| compound | symmetry | system | method | remark | result | experiment |
|---|---|---|---|---|---|---|
| Ge4SSe3 | Pm | - | rev-vdW-DF2 | - | atomic volume 23.7 Å^3/atom | - |
| scheelite HfGeO4 | - | (001)-oriented surface, 10.6-Å-thick slab | HSE06@PBE | - | ionization potential (IP) 8.85 eV | - |
| Hf | - | thin (10-10)-oriented layer, ~11 Å thick, outermost Hf replaced by W | GGA-PBEsol | - | average nearest-neighbor distance 2.831 Å; z_max − z_min of the atomic positions 7.511 Å; shortest interatomic distance between a substituted site and the remainder of the film 2.696 Å | - |
| MnFePt | P3m1 | - | LDA | - | atomic volume 11.7 Å^3/atom | - |
| CuPt-ordered InGaSb2 | R3m | - | GGA-PBE | doubtful: it includes the strain energy of another functional's geometry | enthalpy of formation -0.12 eV/atom | - |
| NiSbS | P213 | - | r²SCAN | - | lattice parameter a 5.933 Å; crystal density 6.757 g/cm³; average nearest-neighbor distance 2.433 Å; minimum nearest-neighbour distance 2.384 Å | a = 5.934 Å (X-ray diffraction), density 6.65 g/cm³ (ullmannite) |
| LiCaP | P31m | neutral vacancy on the phosphorus sublattice (next to 3 Ca and 6 Li), 27 atoms per supercell | HSE06 | - | calculated E_LUMO − E_HOMO 0.000 eV | - |
| NaGa4 | I4/mmm | (100)-oriented surface, 8.4-Å-thick slab | GGA-PBEsol | - | specific surface energy 0.68 J/m^2 | - |
| V4GaS8 | F-43m | (001) surface, 4.8 Å film | r²SCAN | doubtful: it includes the strain energy of another functional's geometry | specific surface energy 0.40 J/m^2 | - |
| Si2AsP3O14 | P1 | - | MACE-MPA-0 (machine-learned potential) | - | atomic volume 10.1 Å^3/atom | - |
| graphite (C) | P63/mmc | 2D sheet, 4 layers thick | rev-vdW-DF2 | - | work function φ 4.46 eV | C (P63/mmc): work function 4.8 eV (film, 7 layers, Kelvin probe force microscopy in ultra-high vacuum) |
| InGa2Al2Sb5 | R3m | (11-20)-oriented surface, 6.6-Å-thick slab | GGA-PBEsol | doubtful | work function φ 4.73 eV | - |
| Hf3ZrO8 | Pmm2 | neutral vacancy on the oxygen sublattice (site 1 of 6), 48 atoms per supercell | AM05 | - | calculated largest gap near E_F 2.667 eV; calculated E_LUMO − E_HOMO 1.142 eV | - |
| crocoite (PbCrO4) | - | (001)-oriented surface, 6.9-Å-thick slab | GGA-PBEsol | doubtful | ionization potential (IP) 7.31 eV | - |
| Nb3MoCN2 | I4mm | (100)-oriented surface, 6.5-Å-thick slab | PET-OMat-S (machine-learned potential) | - | specific surface energy 1.30 J/m^2 | - |
| MnNiTe2 | R3m | 2D sheet, 3 layers thick | rev-vdW-DF2 | doubtful | work function φ 4.51 eV | - |